Benchmark for Ir2Al9 (P21/c)

Volume
- calculated, DFT-r2SCAN: 16.12 Å³/atom
- calculated, PET-MAD-S 1.6 (machine-learned potential): 16.16 Å³/atom
- calculated, DFT-PBE: 16.42 Å³/atom
- calculated, SevenNet-0 (machine-learned potential): 16.4 Å³/atom
- calculated, PET-OMat-S (machine-learned potential): 16.47 Å³/atom
- expt.: 16.23 Å³/atom (diffraction)